Formula & Space group & Case & Functional & Result & lab value \\
\hline
Bi$_8$Se$_3$ (10$\bar{1}$1) & R$\bar{3}$m, #166 & outermost layer Bi, subsurface Bi and Se & r2SCAN+rVV10 & surface energy 0.7 J/m² & - \\
CuInGa$_4$Se$_8$ (103) & P$\bar{4}$2m, #111 & outermost layer half a plane of CuIn, subsurface 2 Se & r2SCAN+rVV10 & outer atoms move out from slab middle (Cu) -0.89 Å; outer atoms move out from slab middle (In) -0.32 Å & - \\
La$_3$WO$_6$(BO$_3$) & P6$_3$, #173 & (10$\bar{1}$0) surface plane, outermost layer 2 O, subsurface O & DFT-r2SCAN & filled surface states above valence top 0.52 eV; tensile surface stress averaged over directions 0.2 N/m & - \\
MgMn$_2$O$_4$ (110) & Cm, #8 & outermost layer half a plane of Mn, subsurface Mg, from the bulk band edges & DFT-HSE06 & electron affinity 2.4 eV & - \\
Ti0.5Sc0.5B2 & P6/mmm & random alloy & DFT-r2SCAN & formation energy -1.0 eV per atom & - \\
monoclinic CsSnCl3 & P21/c & (001) surface, ending in Cl over Sn, from the bulk band edges & r2SCAN+rVV10 & ionization energy 6.3 eV & CsSnCl3 (Pm-3m): ionisation energy 6.44 eV (film, UPS aligned with DFT DOS) \\
orthorhombic LaS$_2$ (100) & - & outermost layer half a plane of S, subsurface half a plane of S, LaS, LaS and S & DFT-r2SCAN & computed gap at face 0.92 eV & - \\
Ca$_5$In$_2$N$_4$ (001) & Cmce, #64 & outermost layer In, subsurface Ca & DFT-r2SCAN & tensile surface stress averaged over directions 1.6 N/m & - \\